DFT results

formula; symmetry; case; theory; remark; result; experiment
Zr7CN6; C2/m; v(N) (q = 0) defect (site 2 of 3), 42 atoms per supercell; optB88-vdW; -; density of states within about 0.4 eV of the Fermi level 0.321 states/eV per atom; -
Zr2TiS3Se3; -; Sc(Zr) defect (next to 3 S and 3 Se) in a sheet, 1/6 substitution; HSE; -; "theoretical widest gap near the Fermi level 0.960 eV; theoretical gap between filled and empty levels 0.000 eV"; -
Mn8Co; I4/mmm; -; MEAM (force field); "not the ground state; without LO-TO splitting"; highest zone-center phonon 215 cm-1; -
Ti4CrN4; I4/m; -; mBEEF; -; magnetic moment 0.14 μB/atom; -
(001)-oriented TaRh2 surface; I41/amd; slab thickness = 12.0 Å; HSE; doubtful: it includes the strain energy of another functional's geometry; surface energy 2.83 J/m2; -
H2ZnSO5; C2/c; v(Zn) (q = 0) defect, 36 atoms per supercell; r²SCAN; -; "net spin moment of the cell 2 μB; largest spin moment on one atom 0.266 μB"; -
(0001)-oriented Fe4Co3 surface; R-3m; slab thickness = 11.3 Å; HSEsol; -; work function 3.93 eV; -
ordered Cs0.5NaLi1.5Bi; P3m1; -; r²SCAN; -; "elastic constant C33 28.85 GPa; elastic constant C44 0.67 GPa; highest zone-centre vibration of the computed cell 389.2 cm⁻¹; energy of mixing from CsNa5Bi2 and CsLi5Bi2 in the P3m1 structure 26.14 meV/atom; Poisson's ratio (Hill average) 0.360"; -
Al3As2Sb; Pmn21; Sn(Al) defect (next to 4 As), 1/12 substitution; r²SCAN; doubtful; substitution energy 1.81 eV; -
Ba2MgAgAl4; C2/m; -; BEEF-vdW; -; "density of states within about 0.4 eV of the Fermi level 0.665 states/eV per atom; energy of mixing from BaAgAl2 and BaMgAl2 in the R-3m structure -1.170 meV/atom"; -
Sn3PS4F3; R3; H(i) (q = 0) defect, 33 atoms per supercell; DD-PBE0; -; "theoretical widest gap near the Fermi level 1.835 eV; theoretical gap between filled and empty levels 0.711 eV; net spin moment of the cell 1 μB; largest spin moment on one atom 0.154 μB"; -
CaPS3; P21/c; Sb(S) defect (site 2 of 3), 1/24 substitution; MS2; -; "theoretical widest gap near the Fermi level 2.046 eV; theoretical gap between filled and empty levels 0.493 eV"; -
Cu2ZnGeS2TeSe; P1; -; HISS+SOC; -; theoretical band gap 1.47 eV; -
Ba2MgSeO6; Fm-3m; -; r²SCAN; -; volume 12.6 Å³/atom; -
ZrNiGe; Pnma; (001) surface, 14.6 Å film; MS-PBEl; doubtful: it includes the strain energy of another functional's geometry; surface energy 2.45 J/m2; -
(001)-oriented CrB-type yttrium monosilicide surface; Cmcm; slab thickness = 17.1 Å; v2-sregTM; -; work function 3.19 eV; -
Zr6NiSi5; C2/m; close pair; DFT-LDA; -; density of states within about 0.4 eV of the Fermi level 0.601 states/eV per atom; -
(110)-oriented Ca3CuN2O surface; P4/mmm; slab thickness = 9.8 Å; HSE; -; work function 3.39 eV; -
CaScBi2; R-3m; Sn substituting for Bi, 1 in 14; r²SCAN; -; density of states within about 0.4 eV of the Fermi level 0.350 states/eV per atom; -
WMo; P4/nmm; (100) surface, 11.1 Å film; GGA-PBEsol; doubtful; density of states within about 0.2 eV of the Fermi level 0.750 states/eV per atom; -
TiNbNi2Zn2; P-3m1; -; r2SCAN+rVV10; -; volume 13.2 Å³/atom; -
WMo2Se4Te2; Cm; free-standing 2D crystal, 1-layer-thick film; HSE06+D3(BJ); -; theoretical band gap 1.79 eV; -
Ni6AgS8; R-3; Cl(S) defect (next to 1 Ag and 3 Ni), 1/16 substitution; SOGGA; doubtful: it includes the strain energy of another functional's geometry; substitution energy 0.13 eV; -
(110)-oriented Y2NiZn surface; Fm-3m; slab thickness = 9.7 Å; DFT-LDA; -; density of states within about 0.2 eV of the Fermi level 0.799 states/eV per atom; -
β-antimony tetroxide; C2/c; -; PET-OMat-S (machine-learned potential); -; volume 13.4 Å³/atom; volume = 12.66 Å³/atom (diffraction)
YRhPtSi2; I-4m2; -; r²SCAN; -; "lattice constant a 4.041 Å; lattice constant c 10.09 Å"; -
(001)-oriented Fe2Pd5 surface; C2/c; slab thickness = 3.5 Å; HSE; -; theoretical band gap 0.00 eV; -
(001)-oriented RhPSe surface; P213; slab thickness = 11.6 Å; GGA-PBEsol; -; ionization potential 5.04 eV; -
CuZnF5; C2/c; -; r²SCAN; not the ground state; largest spin moment on one atom 1.232 μB; -
(100)-oriented Zr6PdIn surface; I4/mmm; slab thickness = 6.6 Å; PET-OMat-S (machine-learned potential); -; surface energy 1.39 J/m2; -
V3Mo3Si2; R32; (10-10) surface, 9.7 Å film; HSE12s; -; density of states within about 0.2 eV of the Fermi level 0.541 states/eV per atom; -
NaAgF2; P63/mmc; Na(Ag) (q = 0) defect, 32-atom simulation cell, with respect to the elemental phases; r²SCAN; doubtful: it includes the strain energy of another functional's geometry; formation energy -3.36 eV; -